At the GGA-PBEsol level, tetragonal GeSn4S2Te3 in I4mm, #107 (at 0.5 GPa) shows an atomic volume of 27.2 Å³ per atom.
According to GGA-PBE, KMoTl2F6 in Fm-3m has an atomic volume of 19.5 Å³ per atom. Experiment gives KMoTl2F6 (Fm-3m) a volume of 18.09 Å³/atom (diffraction).
According to PET-MAD-S 1.6 (machine-learned potential), Nb2CuAl in Pmmm (+2% biaxial strain in the (001) plane) (remark: without LO-TO splitting) has a maximum zone-center phonon frequency (no LO-TO splitting) of 330 cm⁻¹.
At the GGA-PBEsol level, cubic Mg4VN4 in P-43m, #215 (nonmagnetic calculation) shows a theoretical VBM–CBM gap of 0.00 eV.
At the MACE-MPA-0+D3(BJ) (machine-learned potential) level, In4Sb3P in P-43m shows an empirical Vickers hardness estimate of 2.627 GPa, a v_L (polycrystal) of 3.606 km/s, a v_t (polycrystal) of 1.779 km/s and a Debye temperature from elastic wave velocities of 186.7 K.
At the AM05 level, monoclinic Ag2In2Bi in Cm, #8 shows a density of states within about 0.2 eV of the Fermi energy of 0.395 states/eV per atom.
At the revPBE+D3(BJ) level, trigonal PbSi3C2Ge2 in P3m1, #156 shows a second-order elastic constant C33 of 245.0 GPa, a second-order elastic constant C44 of 47.39 GPa, a polycrystalline Poisson's ratio ν (Hill average) of 0.250, a v_L (polycrystal) of 5.176 km/s, a v_t (polycrystal) of 2.989 km/s and a Debye temperature from elastic wave velocities of 382.3 K.
At the rigid-ion Morse (force field) level, zincochromite (ZnCr2O4) (biaxially strained by +2.4% in the (001) plane) (remark: not the ground state; without LO-TO splitting) shows a maximum zone-center phonon frequency (no LO-TO splitting) of 821 cm⁻¹. When unstrained ZnCr2O4 (cubic spinel, Fd-3m) is measured, the highest zone-centre phonon is 688 cm⁻¹ (single crystal, 300 K, Raman scattering).
At the GW (G0W0@PBE) level, tetragonal BaTiO3 in P4mm (-2.4% biaxial strain in the (001) plane) shows a theoretical minimum direct band gap of 4.276 eV. Measurements on unstrained BaTiO3 (P4mm) find a smallest direct gap of 3.05 eV (298 K, optical absorption).
At the SevenNet-0 (machine-learned potential) level, monoclinic KLiTa2O6 in C2, #5 shows an atomic volume of 14.2 Å³ per atom.
According to r²SCAN, anti-Ruddlesden-Popper Sr4P2O in I4/mmm, #139 has a D_calc of 3.838 g/cm^3, a ⟨d_NN⟩ of 2.699 Å, an a of 4.814 Å, a unit cell dimension c of 16.00 Å and an average nearest-neighbor distance at the 9-coordinate P site of 3.315 Å. Measurements on it find a = 4.794 Å.
According to r²SCAN, a two-dimensional (2D) nanosheet of CdMnCl4 (biaxial strain ε_∥ = +1.2%) has a net magnetic moment μ of 0.83 μB per atom.
At the GGA-PBE level, fcc Au (biaxially strained by +1.5% in the (001) plane) shows a D_calc of 18.19 g/cm^3, a ⟨d_NN⟩ of 2.921 Å, a shortest Au nearest-neighbour distance of 2.921 Å, a maximum first-shell bond length around gold of 2.983 Å and a lattice strain Δd/d_0 of the (001) planes of -2.731 %. In the lab, unstrained Au (fc cubic, Fm-3m) shows a density of 19.3 g/cm³ (293 K).
According to r²SCAN, orthorhombic Li2SrV2O7 in Cmcm, #63 has a net magnetic moment μ of 0.00 μB per atom.
According to LDA, orthorhombic Pb2RuTaO6 in Pmm2, #25 (remark: doubtful: it includes the strain energy of another functional's geometry) has an E_f of -1.99 eV/atom.
At the GFN1-xTB (tight binding) level, 2H-SiC in P63mc (-0.8% biaxial strain in the (10-10) plane) shows an atomic volume of 11.2 Å³ per atom. As measured, unstrained SiC (P63mc) has a volume of 10.34 Å³/atom (diffraction).
According to GGA-PBEsol, HfNb3O8 in C2/m has an a of 9.728 Å, a unit cell dimension b of 6.045 Å, a unit cell dimension c of 4.841 Å, a D_calc of 6.827 g/cm^3, a ⟨d_NN⟩ of 2.032 Å and a conventional unit cell angle β of 90.73 deg.
At the PET-OMAD-S (machine-learned potential) level, a sheet of SnPtS4 (+2% uniaxial strain along a shortest lattice vector) shows a strain energy of 3.143 meV per atom and a uniaxial membrane stress (negative in compression) of 1.338 N/m.
At the GGA-PBE level, a two-dimensional (2D) nanosheet of HfNBr shows a ⟨d_NN⟩ of 2.386 Å, a geometric thickness (center to center of the outermost atoms) of 6.559 Å, an a of 3.625 Å and an average nearest-neighbor distance at the 12-coordinate Br site of 3.333 Å.
According to GGA-PBEsol, SnO2 in Pbcn (on the lattice of TiO2) (remark: without LO-TO splitting) has a maximum zone-center phonon frequency (no LO-TO splitting) of 875 cm⁻¹. When unstrained SnO2 (rutile, P42/mnm) is measured, the highest zone-centre phonon is 776 cm⁻¹ (B2g Raman).
According to GGA-PBEsol, hexagonal ScWC2 in P63/mmc, #194 has a D_calc of 9.632 g/cm^3, a ⟨d_NN⟩ of 2.193 Å, an a of 3.096 Å, a unit cell dimension c of 10.50 Å and an average nearest-neighbor distance at the 6-coordinate W site of 2.166 Å.
According to GGA-PBEsol, orthorhombic WMoIrCoCu4 in Amm2, #38 (biaxially strained by -0.5% in the (001) plane) has an atomic volume of 12.7 Å³ per atom.
At the WC level, LaBiAl2O6 in R32 (-4.5% biaxial strain in the (0001) plane) shows a theoretical VBM–CBM gap of 2.72 eV.
According to GGA-PBE, trigonal InGaAlAs3 in P3m1, #156 has an atomic volume of 25.6 Å³ per atom.